Calculated properties

According to PET-OMat-S (machine-learned potential), Rb2HgTe (space group No. 225) (remark: without LO-TO splitting) has a highest zone-center phonon of 71 cm⁻¹. At the hybrid DFT (HSE06) level, SrIrZn2 (space group No. 160) ((0001)-plane biaxial strain: -4.5%) (remark: without LO-TO splitting) shows a highest zone-center phonon of 273 cm⁻¹. At the r2SCAN+D3(BJ) level, PdSe2Br2Cl4 (space group P-1) (at 6 GPa) (remark: doubtful: the cells may differ in a second way, such as a distortion that only some of them made, so their differences needn't come from the stated change; without LO-TO splitting) shows a highest zone-center phonon of 410 cm⁻¹. According to MACE-MPA-0 (machine-learned potential), TmBi2S4Br (space group No. 123) (remark: without LO-TO splitting) has a highest zone-center phonon of 291 cm⁻¹. According to hybrid DFT (HSE06), Zr2Ta2SiGe (space group No. 74) ((001)-plane biaxial strain: +2%) (remark: without LO-TO splitting) has a highest zone-center phonon of 347 cm⁻¹. According to r2SCAN+rVV10, CrSe2 (space group No. 166) (remark: without LO-TO splitting) has a highest zone-center phonon of 253 cm⁻¹. According to SevenNet-l3i5 (machine-learned potential), Ag6TeSe6 (space group No. 166) (remark: without LO-TO splitting) has a highest zone-center phonon of 182 cm⁻¹. At the rev-vdW-DF2 level, SiC (space group P-6m2) (+1% uniaxial strain along [11-20]) (remark: without LO-TO splitting) shows a highest zone-center phonon of 987 cm⁻¹. In experiments on unstrained SiC (3-layer polytype, F-43m), the highest zone-centre phonon is 795 cm⁻¹ (Raman). According to MACE-MPA-0+D3(BJ) (machine-learned potential), ZnAl2SnN4 (space group I-4) (remark: without LO-TO splitting) has a highest zone-center phonon of 686 cm⁻¹. At the DFT (PBEsol) level, HfTi2Ag3 (space group P4/mmm) (on the lattice of HfTi2Zn3) (remark: without LO-TO splitting) shows a highest zone-center phonon of 250 cm⁻¹. At the DFT (r2SCAN) level, IrAl5 (space group No. 47) (remark: without LO-TO splitting) shows a highest zone-center phonon of 411 cm⁻¹. According to PET-OMAD-S (machine-learned potential), Cd3SnTe4 (space group I-42m) (remark: without LO-TO splitting) has a highest zone-center phonon of 148 cm⁻¹. At the rVV10 level, α-CF4 (space group No. 15) (under 1 GPa pressure) (remark: without LO-TO splitting) shows a highest zone-center phonon of 1214 cm⁻¹. At the EAM (force field) level, TiTa4 (space group R-3m) (remark: without LO-TO splitting) shows a highest zone-center phonon of 227 cm⁻¹. At the hybrid DFT (HSE06) level, InTaO4 (space group I41/a) (on the lattice of BiTaO4) (remark: without LO-TO splitting) shows a highest zone-center phonon of 753 cm⁻¹. When unstrained InTaO4 (P2/c) is measured, the highest zone-centre phonon is 829 cm⁻¹ (powder, Raman scattering). At the hybrid DFT (HSE06) level, AlIn3P2AsSb (space group No. 1) (+2% [010] uniaxial strain) (remark: without LO-TO splitting) shows a highest zone-center phonon of 404 cm⁻¹. According to DFT (r2SCAN), Lu2Mn3Fe (space group R-3m) (remark: doubtful; without LO-TO splitting) has a highest zone-center phonon of 256 cm⁻¹. At the SevenNet-0 (machine-learned potential) level, Cd5BeS4Se2 (space group No. 25) (remark: without LO-TO splitting) shows a highest zone-center phonon of 512 cm⁻¹. At the DFT (r2SCAN) level, GaAl2BN4 (space group No. 82) (under 8 GPa pressure) (remark: without LO-TO splitting) shows a highest zone-center phonon of 842 cm⁻¹. According to DFT (PBEsol), PdCo2InSb (space group No. 156) (remark: without LO-TO splitting) has a highest zone-center phonon of 288 cm⁻¹. According to DFT-LDA, InAlB2P4 (space group No. 25) (under 10 GPa pressure) (remark: without LO-TO splitting) has a highest zone-center phonon of 701 cm⁻¹. At the DFT (PBEsol) level, TaIn3 (space group No. 139) (remark: without LO-TO splitting) shows a highest zone-center phonon of 164 cm⁻¹. At the PET-OMat-S (machine-learned potential) level, La5YAu4Ag2 (space group No. 107) (remark: without LO-TO splitting) shows a highest zone-center phonon of 120 cm⁻¹. At the DFT (PBEsol) level, Ti2RuSi2 (space group No. 71) ((001)-plane biaxial strain: -0.8%) (remark: without LO-TO splitting) shows a highest zone-center phonon of 535 cm⁻¹.